monoclinic CaAg2(O2)Br2 in C2/m, #12, (001) slab / r2SCAN+rVV10 / surface formation energy 0.26 J/m²
Sc3Os3Ge2B in P-6 / r2SCAN, with independent particles / thin-film extinction coefficient (k) at λ = 365 nm 2.85 / index of refraction of the film at 365 nm 3.78
tetragonal Sc2Pd4PbGe in P4/mmm, #123 / r2SCAN / magnetic moment per atom 0.00 μB/atom
hexagonal HfN in P6_3/mmc, #194 / PBEsol / bulk modulus B 283 GPa [experiment: HfN (Fm-3m): bulk modulus 260 GPa]
cubic Fe3Ni in Pm-3n, #223, (321) slab / r2SCAN / WF 4.16 eV
delafossite LaCuO2 in R-3m, #166 / HSEsol / magnetic moment per atom 0.00 μB/atom
orthorhombic BaLaCuTe3 in Pnma, #62 / HSE06 / theoretical smallest direct band-gap energy Eg,dir 1.21 eV / theoretical electronic band gap Eg with SOC included 1.03 eV / ρ_calc 6.22 g cm⁻³ / formation energy ΔEcp relative to the most competing phases 9 meV per atom
orthorhombic Hf(CN2)2 in Fddd, #70 / PBEsol / theoretical band gap Eg 2.35 eV
triclinic WMo3O6 in P1, #1 / r2SCAN+U / shear modulus G 67 GPa / elastic modulus 179 GPa
rhombohedral PtSb2Se5 in R-3m, #166 / HSEsol / magnetic moment per atom 0.00 μB/atom
orthorhombic Cs6Cr7Te10 in Amm2, #38, temperature: 300 / r2SCAN / four-phonon (4ph) share of scattering among the phonons responsible for heat transport at 300 K from the Peierls–Boltzmann equation in r2SCAN 15.6 % / κ-weighted median phonon MFP (r2SCAN, BTE, 300 K) 9.5 nm
orthorhombic Hf2Ti3GeO12 in Cmm2, #35 / r2SCAN / shear modulus G 117 GPa / elastic modulus 300 GPa
half-Heusler YNiBi, temperature: 300 / Boltzmann equation in r2SCAN / r2SCAN direction-averaged lattice thermal conductivity κL at 300 K 7.39 W/(m·K) / 300 K lattice thermal conductivity (LTC) in the lowest-κ direction from r2SCAN Boltzmann transport calculations 7.39 W/(m·K) / lattice thermal conductivity anisotropy ratio κ_max/κ_min at 300 K (BTE, r2SCAN) 1.00 / mean ratio of phonon line width to phonon frequency at 300 K (DFT-BTE, r2SCAN) 0.77 % / Wigner coherence term as a fraction of the total lattice thermal conductivity at 300 K (r2SCAN, Boltzmann transport) 0.91 %
beta-BeI2, (110) slab / r2SCAN+rVV10 / surface formation energy 0.25 J/m²
hexagonal CoWTe4 in P6_3/mmc, #194 / r2SCAN+rVV10 / theoretical band gap Eg 0.00 eV
Be3PoTe2 in Cmc21 / r2SCAN+rVV10 / κL along a at 300 K (BTE, r2SCAN) 24.94 W/(m·K) / lattice thermal cond. κ_latt ∥ b (T = 300 K, r2SCAN, Boltzmann eq.) 26.24 W/(m·K) / lattice thermal conductivity κL in the c direction at 300 K from the phonon BTE with the r2SCAN functional 30.52 W/(m·K) / κ-weighted median phonon MFP (r2SCAN, BTE, 300 K) 142.7 nm / average LTC at 300 K excluding isotope scattering, from r2SCAN Boltzmann transport calculations 35.24 W/(m·K) / four-phonon (4ph) share of scattering among the phonons responsible for heat transport at 300 K from the Peierls–Boltzmann equation in r2SCAN 7.2 %
Cu9Zn5 in R-3m, (01-18) surface / r2SCAN / surface formation energy 1.31 J/m²
tetragonal CaLaInO2 in I4mm, #107 / r2SCAN, for the best-conducting or the mean polarisation / energy of the lowest-lying plasmon mode for the most conducting or the mean polarization 2.23 eV
cubic Pb7GeTe8 in Fm-3m, #225 / r2SCAN+rVV10 (remark: without LO-TO splitting) / maximum zone-center phonon frequency (no LO-TO splitting) 114 cm^-1
Ag3Br in I4/mmm / r2SCAN / transparency bandwidth above the lowest plasmon energy 0.00 eV / spectral bandwidth of optical hyperbolicity 0.69 eV / CIE 1976 a,b chroma 3 / L* colour parameter 64 / a* (+ red, − green) -2 / CIELAB b* 2
Sr3UO6 in P21/c, temperature: 600 / Boltzmann equation in r2SCAN+U / r2SCAN+U BTE mode-averaged phonon linewidth normalized by frequency at 600 K 14.6 %
triclinic InGaAl5Sb6As in P1, #1 / r2SCAN / enthalpy of formation -0.30 eV/atom
monoclinic MoO(OH) in P2_1/m, #11 / r2SCAN+U / shear modulus G 36 GPa / elastic modulus 96 GPa
rock-salt BaS / r2SCAN / volume per atom 33.2 A^3/atom [experiment: volume 32.58 Å³/atom (diffraction)]